Simulation summary

We ran GGA-PBEsol on Co2WSi2 (I4/mmm, no. 139) and found that its enthalpy of formation is -0.24 eV per atom.

We ran GGA-PBEsol on spinel ZnAl2Se4 and found that its density is 4.917 g/cm3, its average nearest-neighbor distance is 2.476 Å, its a-axis lattice constant is 10.55 Å and its average distance from Al to its 6 nearest neighbors is 2.549 Å. In experiments on it, the density is 4.84 g/cm³ (spinel, high-pressure phase, made at 4.5 GPa and 400 C, X-ray density) and a = 10.61 Å (diffraction).

When the (010) surface of Mo2AsS2 (P21/m) (7.9 Å film) is calculated with HSE06 (remark: doubtful: it includes the strain energy of another functional's geometry), the surface energy σ is 1.25 J/m2.

We ran HSE06 on the (110) surface of MgPt8 (I4/mmm) (5.9 Å film) and found that its calculated Eg is 0.00 eV.

When the (100) surface of LaGa3Al (I4mm) (4.5 Å film) is calculated with GGA-PBEsol (remark: doubtful), the near-Fermi-level density of states (DOS, window half-width ≈ 0.2 eV) is 0.793 states/eV per atom.

We ran HSE06 on a (1 1 0)-oriented CaY2Au3 surface (P4/mmm, no. 123) (10.1 Å slab) (remark: doubtful: it includes the strain energy of another functional's geometry) and found that its surface energy σ is 0.90 J/m2.

When a (11-20)-oriented NaLi4NBr2 surface (R-3m, no. 166) (7.6 Å slab) is calculated with HSE06, the average nearest-neighbor distance is 2.213 Å, the slab thickness between the outermost nuclei is 6.356 Å and the minimum atomic pair distance r_min is 1.848 Å.

We ran HSE06 on a neutral Cs vacancy in Cs2NaInH6 (Fm-3m) (40-atom cell) and found that its calculated widest band gap in the vicinity of the Fermi level is 2.243 eV and its calculated energy separation between the highest filled and lowest empty states is 0.000 eV.

We ran r²SCAN on a (10-10)-oriented HfTiGe surface (P-62m, no. 189) (18.2 Å slab) and found that its work function Φ is 3.85 eV.

When the (001) surface of HfNi4P2 (P42/mnm) (7.1 Å film) is calculated with r2SCAN+rVV10, the near-Fermi-level density of states (DOS, window half-width ≈ 0.2 eV) is 0.660 states/eV per atom.

We ran GAM on the (100) surface of V4Co5 (I4/mmm) (7.6 Å film) and found that its near-Fermi-level density of states (DOS, window half-width ≈ 0.2 eV) is 1.269 states/eV per atom.

We ran GGA-PBEsol on CdSnBeSe3 (P2_1/m, no. 11) and found that its density is 5.387 g/cm3, its average nearest-neighbor distance is 2.520 Å, its a-axis lattice constant is 8.279 Å, its lattice parameter b is 3.876 Å, its lattice parameter c is 9.295 Å and its β (conventional cell) is 99.57 °.

When As substituting for O (site 1 of 3) in Sr2MgMoO6 (P-1) (1 in 18) is calculated with HSE06 (remark: doubtful: a missing or small moment may come from starting with too little spin, or none), the calculated widest band gap in the vicinity of the Fermi level is 0.851 eV, the calculated energy separation between the highest filled and lowest empty states is 0.000 eV, the net magnetic moment of the simulation cell (spin only) is 0.000 μ_B and the maximum local spin moment is 0.003 μ_B. In experiments on undoped Sr2MgMoO6 (P-1), the optical gap is 2.7 eV (at room temperature, from the onset of optical absorption).

When In5Al3As8 (R3m, no. 160) is calculated with r²SCAN, the calculated widest band gap in the vicinity of the Fermi level is 0.761 eV and the calculated energy separation between the highest filled and lowest empty states is 0.761 eV.

When Ba4Pd4LiAg3Zn4 (R3m, no. 160) is calculated with HSE06, the atomic volume is 25.4 Å³ per atom.

We ran HSE06 on a (1 1 0)-oriented CdZnTe2 surface (Pmc2_1, no. 26) (7.7 Å slab) and found that its average nearest-neighbor distance is 2.645 Å, its slab thickness between the outermost nuclei is 5.671 Å and its minimum atomic pair distance r_min is 2.547 Å.

We ran HSEsol on the (101) surface of Rh3Si (I4/mcm) (4.3 Å film) (remark: doubtful: it includes the strain energy of another functional's geometry) and found that its surface energy σ is 2.40 J/m2.

When Pb substituting for Na in NaAg3ZrSe4 (P-43m) (1 in 4) is calculated with r²SCAN, the a-axis lattice constant is 6.332 Å, the ⟨d⟩ from the doped site to its 4 NNs is 2.978 Å and the ΔV/V (per-atom volumes) is 1.062 %.

When the (110) surface of MgLa3Y2 (P4/mmm) (10.3 Å film) is calculated with GGA-PBEsol, the work function Φ is 2.98 eV.

We ran vdW-DF-cx on a neutral tungsten vacancy (VW) (site 2 of 3) in NbW3S3Se5 (Cm, no. 8) (24-atom simulation cell, with respect to the elemental phases) (remark: doubtful: it includes the strain energy of another functional's geometry) and found that its E_f is 3.76 eV.

When a (1 0 0)-oriented BaCo2Ga5 surface (Immm, no. 71) (6.1 Å slab) is calculated with r2SCAN+rVV10, the work function Φ is 3.61 eV.

When Ge2Bi2Se5 (Cm, no. 8) is calculated with HSEsol, the calculated Eg^dir is 0.716 eV.

We ran OFR2 on a (1 0 0)-oriented CaRhGa3 surface (I4mm, no. 107) (12.6 Å slab) (remark: doubtful: the cell's symmetry or starting geometry may have kept it from a lower structure) and found that its near-Fermi-level density of states (DOS, window half-width ≈ 0.2 eV) is 0.529 states/eV per atom.

When a (11-20)-oriented Ba2NH surface (P-3m1, no. 164) (7.7 Å slab) is calculated with MS1, the calculated Eg^dir is 0.608 eV.

We ran MACE-MPA-0 (machine-learned potential) on Pb substituting for In (site 2 of 2) in TlInBr3 (R3) (1 in 6) and found that its energy of substitution is -0.10 eV.

When an aluminum-for-cobalt substitution (AlCo) in cubic Laves phase TiCo2 (sublattice concentration 1/16) is calculated with GGA-PBEsol, the energy of substitution is -0.44 eV.

We ran HSEsol+SOC on a (1 0 0)-oriented La3B2N4 surface (Immm, no. 71) (7.2 Å slab) and found that its near-Fermi-level density of states (DOS, window half-width ≈ 0.2 eV) is 0.273 states/eV per atom.

We ran r²SCAN on V2CrPd (Ama2) (remark: doubtful: the cells may be in different spin or electronic states, so their differences needn't come from the stated change) and found that its atomic volume is 13.8 Å³ per atom.

We ran SOGGA on the (100) surface of WRh3 (I4/mmm) (9.5 Å film) and found that its work function Φ is 4.89 eV.

We ran TM on an arsenic-for-aluminum substitution (AsAl) in α-AgAlO2 (sublattice concentration 1/16) and found that its calculated widest band gap in the vicinity of the Fermi level is 1.092 eV and its calculated energy separation between the highest filled and lowest empty states is 1.092 eV. Experiment gives undoped AgAlO2 (R-3m) an optical gap of 3.6 eV (powder, diffuse reflectance).

When a neutral Zr-on-Pt antisite in Zr2PtS6 (P-3m1) (36-atom cell, from the pure elements) is calculated with r2SCAN+D3(BJ), the E_f is -3.08 eV.

We ran HSE06 on a (1 0 0)-oriented YHf2Zr3N6 surface (C2/m, no. 12) (20.6 Å slab) and found that its calculated Eg is 0.00 eV.